{"formula": "Li7Sn", "sg": "R-3m", "xc": "DFT (PBE)", "computed band gap [eV]": 0.00}
{"formula": "La2Ce5O10Te2", "sg": "I4/mmm", "xc": "DFT (PBE)", "computed band gap [eV]": 0.00}
{"formula": "Ba2AcBiO6", "sg": "R-3", "xc": "r2SCAN meta-GGA", "computed band gap [eV]": 2.70}
{"formula": "NaBF4 (sodium tetrafluoroborate)", "sg": "I4_1/a", "xc": "r2SCAN0", "computed band gap [eV]": 11.96}
{"formula": "RbKC2", "sg": "Pnma", "xc": "HSE06 hybrid DFT", "computed band gap [eV]": 5.03}
{"formula": "CuTaS3", "sg": "P21/m", "expt.": "CuTaS3 (Pnma): optical gap = 1.0 eV (roughly, at an unstated temperature, by diffuse reflectance, on a powder)", "xc": "HSE06 hybrid DFT", "computed band gap [eV]": 1.11}
{"formula": "Rb2LiLaBr6", "sg": "Fm-3m", "xc": "HSE06 hybrid DFT", "computed band gap [eV]": 5.33}
{"formula": "ThTiO4", "sg": "I4_1/a", "xc": "HSE06 hybrid DFT", "computed band gap [eV]": 5.46}
{"formula": "Sc2Ni3BeSi4", "sg": "Ibam", "case": "no spin", "xc": "r2SCAN meta-GGA", "computed band gap [eV]": 0.00}
{"formula": "La6Sb4Te7", "sg": "Pmm2", "xc": "HSE06 hybrid DFT", "computed band gap [eV]": 0.36}
{"formula": "HfNI (hafnium nitride iodide)", "sg": "R-3m", "xc": "r2SCAN+D4", "computed band gap [eV]": 1.24}
{"formula": "Sc6ZnGa", "sg": "Fm-3m", "xc": "r2SCAN meta-GGA", "computed band gap [eV]": 0.00}
{"formula": "KNbWO6", "sg": "Pmn2_1", "xc": "r2SCAN meta-GGA", "computed band gap [eV]": 1.91}
{"formula": "LiBF4", "sg": "Cmcm", "xc": "PBE0", "computed band gap [eV]": 11.85}
{"formula": "KAuO2 (potassium aurate)", "sg": "Cmcm", "xc": "HSE06 hybrid DFT", "computed band gap [eV]": 3.21}
{"formula": "MoCoBe", "sg": "Cmcm", "xc": "r2SCAN meta-GGA", "computed band gap [eV]": 0.00}